- delta-MoN [No. 186], (0001) plane strained biaxially by -1.2%: PET-MAD-S 1.6 (machine-learned potential) cell volume per atom 9.9 Å³/atom [experiment: unstrained MoN (P63mc): volume 10.01 Å³/atom (diffraction)]
- wurtzite InN: PBEsol cell volume per atom 15.5 Å³/atom [experiment: volume 15.39 Å³/atom (diffraction)]